DFT results

rev-vdW-DF2 gives beta-stannous sulfide (uniaxial strain ∥ [001]: +2.4%, transverse dimensions constant) a hole effective mass (harmonic mean over directions) of 0.134 mₑ, an E_strain of 3.420 meV atom⁻¹ and a longitudinal stress in uniaxial tension (+) or compression (−) of 1.945 GPa. As measured, unstrained SnS (orthorhombic, Pnma) has a hole mass of 0.95 m_e (density-of-states).
PBE0@PBE gives a free-standing 2D crystal of Zn2PI (remark: doubtful) an electron affinity (EA) of 1.97 eV.
DFT-r2SCAN gives GeBi2Te4 (space group I-4m2, No. 119) (remark: doubtful: it includes the strain energy of another functional's geometry) an E_f of -0.05 eV per atom. Experimentally, GeBi2Te4 (R-3m) has a formation enthalpy of -149.8 kJ/mol (298 K, EMF).
DFT-PBE gives CdHgSSe (space group Pmm2, No. 25) (biaxial ε_∥ = +2.4%, (001) plane) an E_strain of 3.683 meV atom⁻¹ and a half-trace of the in-plane stress tensor (compression negative) of 0.907 GPa.
GFN1-xTB (tight binding) gives ordered Sn0.5Ge0.5 (space group I-4m2, No. 119) an average volume per atom of 20.0 A^3/atom.
BLYP gives Ta2NbN3 (space group Ima2, No. 46) a DOS near E_F (about ±0.4 eV) of 0.114 states/eV per atom.
vdW-DF-cx predicts that ordered In0.5Ga0.5Se (space group P6_3mc, No. 186) has an average volume per atom of 27.1 A^3/atom.
WC predicts that Ca3AsI3 (space group Pm-3m) has an effective mass of electrons of 0.33 mₑ.
CHGNet 0.3.0 (machine-learned potential) predicts that Pd2CuIn (space group P-6m2) (at 4 GPa) has an average volume per atom of 15.9 A^3/atom.
LDA+SOC gives TiTaGeSi3 (space group C222, No. 21) (biaxial ε_∥ = -3%, (010) plane) a DOS near E_F (about ±0.4 eV) of 0.294 states/eV per atom.
DFT-PBEsol gives cadmium(II) selenide (space group Fm-3m, No. 225) a K_0 of 72 GPa. In experiments on it, the bulk modulus is 74 GPa (6-coordinate, high-pressure phase).
DFT (LDA) predicts that IrRhAl2 (space group P4/mmm, No. 123) has an E_f of -1.08 eV per atom.
DFT-r2SCAN predicts that lead zirconate titanate 50/50 (space group P4/mmm, No. 123) (at 2.5 gigapascals) has an average volume per atom of 13.2 A^3/atom.
optB88-vdW gives Pb2ZnF6 (space group I4/mmm, No. 139) (at 2.5 gigapascals) a theoretical energy band gap of 4.09 eV.
MACE-MPA-0 (machine-learned potential) gives CoO (space group Cmc21) (remark: doubtful: it relaxed to a cell whose proportions differ from the given one's by over 8%) an average volume per atom of 12.4 A^3/atom. As measured, CoO (Fm-3m) has a volume of 9.71 Å³/atom (diffraction).
DFT-PBEsol gives calcium metal (space group Im-3m, No. 229) a calculated density of 1.644 g/cm3, a mean nearest-neighbour (NN) spacing of 3.747 Å, an a-axis length of 4.326 Å and an average distance from the Ca site to its 8 nearest neighbors of 3.747 Å. Experimentally, it has a density of 1.483 g/cm³ (bcc, 773 K, X-ray) and a = 4.48 Å (γ, bcc).